Computed values

DFT-PBEsol gives ordered W₀.₇₅Mo₀.₂₅SeTe (Pmm2) (uniaxially strained by -1% along [001]) (remark: doubtful) an orientationally averaged effective hole mass (harmonic average) of 0.553 mₑ.
DFT-r2SCAN gives VTiHf₂N₄ (P4mm) (at a pressure of 2 GPa) a volume of 10.4 Å^3/atom.
DFT-PBEsol predicts that ordered Zr₀.₅Ti₀.₅Si (Pmn2₁) (uniaxially strained by -1.5% along [010]) (remark: doubtful: the average over energy may be far from the value at the Fermi level itself, and can even change the other way) has an electronic density of states near the Fermi level (within about 0.2 eV) of 0.285 states/eV per atom.
Experiment gives Dy2O2Te (I4/mmm) a = 3.921, c = 12.39 Å (powder X-ray diffraction). DFT-PBE gives dysprosium oxytelluride (I4/mmm) (remark: doubtful: the run may have ended in a false, metastable or unconverged electronic or spin state) a density of 8.121 g cm⁻³, an average nearest-neighbor distance of 2.502 angstrom, a cell length a of 3.952 angstrom, a c-axis length of 12.69 angstrom and a mean bond length between the Dy site and its 4 nearest neighbours of 2.256 angstrom.